{"formula": "Au5Sn", "sg": "No. 10", "xc": "r2SCAN", "volume [Å³/atom]": 18.4, "expt.": "Au5Sn (R32): volume = 17.88 Å³/atom (diffraction)"}
{"formula": "PbSiN2", "sg": "No. 122", "xc": "HSE06", "remark": "doubtful: two programs disagree under PBEsol", "energy of formation [eV/atom]": -0.33}
{"formula": "MgCd3Te4", "sg": "No. 115", "xc": "r2SCAN", "hole mass (harmonic mean over directions) [m_e]": 0.276, "shear modulus (Hill average) [GPa]": 13.98, "Young's modulus (Hill average) [GPa]": 37.56, "elastic constant C11 [GPa]": 62.68, "elastic constant C12 [GPa]": 23.26}
{"formula": "CoPd2Ni9", "sg": "No. 123", "xc": "PBEsol", "net moment [μB/atom]": 0.68}
{"formula": "RbNaPb2P2", "sg": "No. 156", "xc": "PET-OMat-S (machine-learned potential)", "remark": "without LO-TO splitting", "top optical phonon [cm-1]": 268}
{"formula": "ramsdellite titanium dioxide", "sg": "No. 62", "xc": "GFN1-xTB (tight binding)", "volume [Å³/atom]": 9.8, "expt.": "volume = 11.43 Å³/atom (diffraction)"}
{"formula": "copper(I) telluride", "sg": "No. 12", "xc": "r2SCAN+rVV10+SOC", "computed band gap [eV]": 0.00, "expt.": "Cu2Te (phase not stated): optical gap = 1.04 eV (optical)"}
{"formula": "MgAl10O16", "sg": "No. 160", "xc": "HSE06", "lattice constant a [Å]": 5.655, "lattice constant c [Å]": 27.10, "density [g/cm³]": 3.651, "mean distance to the nearest neighbour [Å]": 1.814, "shortest distance from Al to its first shell of neighbours [Å]": 1.747, "longest distance from Al to its first shell of neighbours [Å]": 2.010}
{"formula": "Zr2Ta2C3", "sg": "C2/m", "xc": "vdW-DF-cx", "density of states within about 0.2 eV of the Fermi level [states/eV per atom]": 0.292}
{"formula": "Mn3Sn2Se2", "sg": "No. 166", "xc": "SevenNet-l3i5 (machine-learned potential)", "lowest optical phonon at the zone centre (negative if imaginary) [cm⁻¹]": 22.63}
{"formula": "FeIn2S4", "sg": "I-4", "case": "-0.5% biaxial strain in the (110) plane", "xc": "PBEsol+DMFT", "computed band gap [eV]": 0.73, "expt.": "unstrained FeIn2S4 (alloy, Fd-3m): band gap = 1.46 eV (20 K, optical transmission)"}
{"formula": "ZrNb3Se8", "sg": "R-3m", "xc": "rev-vdW-DF2", "density of states within about 0.4 eV of the Fermi level [states/eV per atom]": 0.530}
{"formula": "InAl2N2As", "sg": "P3m1", "xc": "PET-OMAD-S (machine-learned potential)", "lowest optical phonon at the zone centre (negative if imaginary) [cm⁻¹]": 86.03}
{"formula": "Ta4AlGe", "sg": "I422", "xc": "vdW-DF3-opt2", "density of states within about 0.2 eV of the Fermi level [states/eV per atom]": 0.614}
{"formula": "Li4Nb4SO7", "sg": "No. 8", "xc": "CHGNet 0.3.0 (machine-learned potential)", "volume [Å³/atom]": 10.9}
{"formula": "CoGeF4", "sg": "C2/c", "xc": "PBE0", "net moment [μB/atom]": 0.50}